Computed values

* GaGeO₃ [P3̄1m, trigonal]: Boltzmann equation in r2SCAN share of the lattice thermal conductivity that is tunnelling between modes at 300 K by the Boltzmann equation in r2SCAN 2.00 %, ratio of the best direction's lattice thermal conductivity to the worst's at 300 K by the Boltzmann equation in r2SCAN 1.49, lattice thermal conductivity in its worst direction at 300 K by the Boltzmann equation in r2SCAN 20.11 W/(m K), mean width of the phonons, as a share of their frequency, at 300 K by the Boltzmann equation in r2SCAN 1.30 %, mean lattice thermal conductivity in r2SCAN at 300 K 26.74 W/(m K)
* Ba2BiInSe5 [Cmc21]: Boltzmann equation in r2SCAN+rVV10 share of the lattice thermal conductivity that is tunnelling between modes at 300 K by the Boltzmann equation in r2SCAN 11.07 %, ratio of the best direction's lattice thermal conductivity to the worst's at 300 K by the Boltzmann equation in r2SCAN 2.97, lattice thermal conductivity in its worst direction at 300 K by the Boltzmann equation in r2SCAN 0.72 W/(m K), mean width of the phonons, as a share of their frequency, at 300 K by the Boltzmann equation in r2SCAN 2.22 %, mean lattice thermal conductivity at 300 K by the Boltzmann equation in r2SCAN 1.24 W/(m K), mean lattice thermal conductivity in r2SCAN with dispersion forces at 300 K in grains of 20 nm 0.697 W/(m K)
* B1 magnesium sulfide: Boltzmann equation in r2SCAN share of the lattice thermal conductivity that is tunnelling between modes at 300 K by the Boltzmann equation in r2SCAN 1.19 %, ratio of the best direction's lattice thermal conductivity to the worst's at 300 K by the Boltzmann equation in r2SCAN 1.00, lattice thermal conductivity in its worst direction at 300 K by the Boltzmann equation in r2SCAN 17.02 W/(m K), mean width of the phonons, as a share of their frequency, at 300 K by the Boltzmann equation in r2SCAN 1.33 %, mean lattice thermal conductivity in r2SCAN at 300 K 17.02 W/(m K)
* InLuO₃ [P6₃cm, hexagonal]: Boltzmann equation in r2SCAN share of the lattice thermal conductivity that is tunnelling between modes at 300 K by the Boltzmann equation in r2SCAN 5.12 %, ratio of the best direction's lattice thermal conductivity to the worst's at 300 K by the Boltzmann equation in r2SCAN 1.21, lattice thermal conductivity in its worst direction at 300 K by the Boltzmann equation in r2SCAN 8.82 W/(m K), mean width of the phonons, as a share of their frequency, at 300 K by the Boltzmann equation in r2SCAN 2.05 %, mean lattice thermal conductivity in r2SCAN at 300 K 9.43 W/(m K)
* chalcopyrite CdGeP2 [I-42d]: Boltzmann equation in r2SCAN+rVV10 share of the lattice thermal conductivity that is tunnelling between modes at 300 K by the Boltzmann equation in r2SCAN 1.00 %, ratio of the best direction's lattice thermal conductivity to the worst's at 300 K by the Boltzmann equation in r2SCAN 1.04, lattice thermal conductivity in its worst direction at 300 K by the Boltzmann equation in r2SCAN 13.69 W/(m K), mean width of the phonons, as a share of their frequency, at 300 K by the Boltzmann equation in r2SCAN 0.68 %, mean lattice thermal conductivity at 300 K by the Boltzmann equation in r2SCAN 14.06 W/(m K) [observed: thermal conductivity 11 W/(m K) (298 K)]
* pyrite-type lead dioxide: Boltzmann equation in r2SCAN share of the lattice thermal conductivity that is tunnelling between modes at 300 K by the Boltzmann equation in r2SCAN 8.00 %, mean width of the phonons, as a share of their frequency, at 300 K by the Boltzmann equation in r2SCAN 2.80 %
* BiAl₂P [I4̄2d, tetragonal]: Boltzmann equation in r2SCAN+rVV10 share of the lattice thermal conductivity that is tunnelling between modes at 300 K by the Boltzmann equation in r2SCAN 0.43 %, ratio of the best direction's lattice thermal conductivity to the worst's at 300 K by the Boltzmann equation in r2SCAN 1.18, lattice thermal conductivity in its worst direction at 300 K by the Boltzmann equation in r2SCAN 20.39 W/(m K), mean width of the phonons, as a share of their frequency, at 300 K by the Boltzmann equation in r2SCAN 0.55 %, mean lattice thermal conductivity at 300 K by the Boltzmann equation in r2SCAN 22.88 W/(m K)
* thortveitite-type indium disilicate: Boltzmann equation in r2SCAN share of the lattice thermal conductivity that is tunnelling between modes at 300 K by the Boltzmann equation in r2SCAN 2.81 %, ratio of the lattice thermal conductivity in r2SCAN at 300 K in the best direction to that in the worst 1.41, lattice thermal conductivity in r2SCAN at 300 K in the worst direction 7.71 W/(m K), mean width of the phonons, as a share of their frequency, in r2SCAN at 300 K 1.6 %, mean lattice thermal conductivity at 300 K by the Boltzmann equation in r2SCAN 9.19 W/(m K)
* NiNdCl [P3̄m1, trigonal]: Boltzmann equation in r2SCAN+rVV10 share of the lattice thermal conductivity that is tunnelling between modes at 300 K by the Boltzmann equation in r2SCAN 2.00 %, ratio of the lattice thermal conductivity in r2SCAN with dispersion forces at 300 K in the best direction to that in the worst 6.98, lattice thermal conductivity in its worst direction at 300 K by the Boltzmann equation in r2SCAN 0.87 W/(m K), mean width of the phonons, as a share of their frequency, in r2SCAN with dispersion forces at 300 K 1.7 %, mean lattice thermal conductivity at 300 K by the Boltzmann equation in r2SCAN 4.33 W/(m K)
* ZnMgSeS [P3m1, trigonal]: Boltzmann equation in r2SCAN+rVV10 share of the lattice thermal conductivity that is tunnelling between modes at 300 K by the Boltzmann equation in r2SCAN 0.44 %, ratio of the best direction's lattice thermal conductivity to the worst's at 300 K by the Boltzmann equation in r2SCAN 1.39, lattice thermal conductivity in its worst direction at 300 K by the Boltzmann equation in r2SCAN 13.65 W/(m K), mean width of the phonons, as a share of their frequency, at 300 K by the Boltzmann equation in r2SCAN 1.02 %, mean lattice thermal conductivity at 300 K by the Boltzmann equation in r2SCAN 17.15 W/(m K)
* tricalcium aluminate [I4/mmm, tetragonal]: Boltzmann equation in r2SCAN share of the lattice thermal conductivity that is tunnelling between modes at 300 K by the Boltzmann equation in r2SCAN 11.05 %, ratio of the best direction's lattice thermal conductivity to the worst's at 300 K by the Boltzmann equation in r2SCAN 1.80, lattice thermal conductivity in r2SCAN at 300 K in the worst direction 4.67 W/(m K), mean width of the phonons, as a share of their frequency, at 300 K by the Boltzmann equation in r2SCAN 2.70 %, mean lattice thermal conductivity at 300 K by the Boltzmann equation in r2SCAN 7.18 W/(m K)
* scheelite calcium tungstate: Boltzmann equation in r2SCAN share of the lattice thermal conductivity that is tunnelling between modes at 300 K by the Boltzmann equation in r2SCAN 12.77 %, ratio of the best direction's lattice thermal conductivity to the worst's at 300 K by the Boltzmann equation in r2SCAN 1.10, lattice thermal conductivity in its worst direction at 300 K by the Boltzmann equation in r2SCAN 2.66 W/(m K), mean width of the phonons, as a share of their frequency, at 300 K by the Boltzmann equation in r2SCAN 2.76 %, mean lattice thermal conductivity in r2SCAN at 300 K 2.8 W/(m K) [observed: thermal conductivity 4.6 W/(m K) (single crystal)]
* chalcopyrite copper gallium sulfide: Boltzmann equation in r2SCAN share of the lattice thermal conductivity that is tunnelling between modes at 300 K by the Boltzmann equation in r2SCAN 1.52 %, ratio of the best direction's lattice thermal conductivity to the worst's at 300 K by the Boltzmann equation in r2SCAN 1.12, lattice thermal conductivity in r2SCAN at 300 K in the worst direction 10.7 W/(m K), mean width of the phonons, as a share of their frequency, at 300 K by the Boltzmann equation in r2SCAN 2.77 %, mean lattice thermal conductivity at 300 K by the Boltzmann equation in r2SCAN 11.07 W/(m K) [observed: thermal conductivity 9.3 W/(m K) (295 K)]
* potassium metaarsenate [P1̄, triclinic]: Boltzmann equation in r2SCAN share of the lattice thermal conductivity that is tunnelling between modes at 300 K by the Boltzmann equation in r2SCAN 49.84 %, ratio of the best direction's lattice thermal conductivity to the worst's at 300 K by the Boltzmann equation in r2SCAN 1.36, lattice thermal conductivity in its worst direction at 300 K by the Boltzmann equation in r2SCAN 0.49 W/(m K), mean width of the phonons, as a share of their frequency, at 300 K by the Boltzmann equation in r2SCAN 7.27 %, mean lattice thermal conductivity in r2SCAN at 300 K 0.563 W/(m K)
* CuDyBaTe₃ [Cmcm, orthorhombic]: Boltzmann equation in r2SCAN share of the lattice thermal conductivity that is tunnelling between modes at 300 K by the Boltzmann equation in r2SCAN 10.01 %, ratio of the best direction's lattice thermal conductivity to the worst's at 300 K by the Boltzmann equation in r2SCAN 2.48, lattice thermal conductivity in its worst direction at 300 K by the Boltzmann equation in r2SCAN 0.81 W/(m K), mean width of the phonons, as a share of their frequency, at 300 K by the Boltzmann equation in r2SCAN 2.94 %, mean lattice thermal conductivity in r2SCAN at 300 K 1.3 W/(m K)
* PbGe₃Se₄ [Pm, monoclinic]: Boltzmann equation in r2SCAN+rVV10 share of the lattice thermal conductivity that is tunnelling between modes at 300 K by the Boltzmann equation in r2SCAN 6.01 %, ratio of the best direction's lattice thermal conductivity to the worst's at 300 K by the Boltzmann equation in r2SCAN 4.20, lattice thermal conductivity in its worst direction at 300 K by the Boltzmann equation in r2SCAN 0.65 W/(m K), mean width of the phonons, as a share of their frequency, at 300 K by the Boltzmann equation in r2SCAN 2.47 %, mean lattice thermal conductivity at 300 K by the Boltzmann equation in r2SCAN 1.54 W/(m K)
* Ca2GeO4 [Imma]: Boltzmann equation in r2SCAN share of the lattice thermal conductivity that is tunnelling between modes at 300 K by the Boltzmann equation in r2SCAN 8.35 %, ratio of the best direction's lattice thermal conductivity to the worst's at 300 K by the Boltzmann equation in r2SCAN 1.36, lattice thermal conductivity in its worst direction at 300 K by the Boltzmann equation in r2SCAN 6.70 W/(m K), mean width of the phonons, as a share of their frequency, at 300 K by the Boltzmann equation in r2SCAN 1.52 %, mean lattice thermal conductivity in r2SCAN at 300 K 7.5 W/(m K) [observed: Ca2GeO4 (cunyite, Pnma): thermal conductivity 0.03 W/(cm K) (298 K, Cr4+-doped laser crystal)]
* Ag2MgMnO4 [P2/m]: Boltzmann equation in r2SCAN share of the lattice thermal conductivity that is tunnelling between modes at 300 K by the Boltzmann equation in r2SCAN 0.94 %, mean width of the phonons, as a share of their frequency, in r2SCAN at 300 K 0.8 %
* CdCu₂SiTe₂S₂ [Fmm2, orthorhombic]: Boltzmann equation in r2SCAN+rVV10 share of the lattice thermal conductivity that is tunnelling between modes at 300 K by the Boltzmann equation in r2SCAN 3.72 %, ratio of the best direction's lattice thermal conductivity to the worst's at 300 K by the Boltzmann equation in r2SCAN 1.34, lattice thermal conductivity in its worst direction at 300 K by the Boltzmann equation in r2SCAN 1.95 W/(m K), mean width of the phonons, as a share of their frequency, at 300 K by the Boltzmann equation in r2SCAN 3.05 %, mean lattice thermal conductivity at 300 K by the Boltzmann equation in r2SCAN 2.38 W/(m K)
* actinium nitride [P6₃mc, hexagonal]: Boltzmann equation in r2SCAN+rVV10 share of the lattice thermal conductivity that is tunnelling between modes at 300 K by the Boltzmann equation in r2SCAN 0.26 %, ratio of the best direction's lattice thermal conductivity to the worst's at 300 K by the Boltzmann equation in r2SCAN 1.34, lattice thermal conductivity in its worst direction at 300 K by the Boltzmann equation in r2SCAN 19.92 W/(m K), mean width of the phonons, as a share of their frequency, at 300 K by the Boltzmann equation in r2SCAN 0.89 %, mean lattice thermal conductivity at 300 K by the Boltzmann equation in r2SCAN 22.18 W/(m K)
* ZrCa₆O₈ [Fm3̄m, cubic]: Boltzmann equation in r2SCAN share of the lattice thermal conductivity that is tunnelling between modes at 300 K by the Boltzmann equation in r2SCAN 5.56 %, ratio of the best direction's lattice thermal conductivity to the worst's at 300 K by the Boltzmann equation in r2SCAN 1.00, lattice thermal conductivity in its worst direction at 300 K by the Boltzmann equation in r2SCAN 7.47 W/(m K), mean width of the phonons, as a share of their frequency, at 300 K by the Boltzmann equation in r2SCAN 1.94 %, mean lattice thermal conductivity in r2SCAN at 300 K 7.47 W/(m K)
* Ga₂Mg₂Se₅ [P3̄m1, trigonal]: Boltzmann equation in r2SCAN+rVV10 share of the lattice thermal conductivity that is tunnelling between modes at 300 K by the Boltzmann equation in r2SCAN 2.24 %, ratio of the lattice thermal conductivity in r2SCAN with dispersion forces at 300 K in the best direction to that in the worst 7.5, lattice thermal conductivity in its worst direction at 300 K by the Boltzmann equation in r2SCAN 1.00 W/(m K), mean width of the phonons, as a share of their frequency, in r2SCAN with dispersion forces at 300 K 2.1 %, mean lattice thermal conductivity at 300 K by the Boltzmann equation in r2SCAN 5.33 W/(m K)
* CdAsP [C2, monoclinic]: Boltzmann equation in r2SCAN+rVV10 share of the lattice thermal conductivity that is tunnelling between modes at 300 K by the Boltzmann equation in r2SCAN 2.00 %, ratio of the best direction's lattice thermal conductivity to the worst's at 300 K by the Boltzmann equation in r2SCAN 1.67, lattice thermal conductivity in its worst direction at 300 K by the Boltzmann equation in r2SCAN 3.24 W/(m K), mean width of the phonons, as a share of their frequency, at 300 K by the Boltzmann equation in r2SCAN 1.60 %, mean lattice thermal conductivity in r2SCAN with dispersion forces at 300 K 4 W/(m K)
* MgCsP [P4/nmm, tetragonal]: Boltzmann equation in r2SCAN share of the lattice thermal conductivity that is tunnelling between modes at 300 K by the Boltzmann equation in r2SCAN 2.00 %, ratio of the best direction's lattice thermal conductivity to the worst's at 300 K by the Boltzmann equation in r2SCAN 4.10, lattice thermal conductivity in r2SCAN with dispersion forces at 300 K in the worst direction 1.09 W/(m K), mean width of the phonons, as a share of their frequency, in r2SCAN with dispersion forces at 300 K 1.7 %, mean lattice thermal conductivity at 300 K by the Boltzmann equation in r2SCAN 3.34 W/(m K)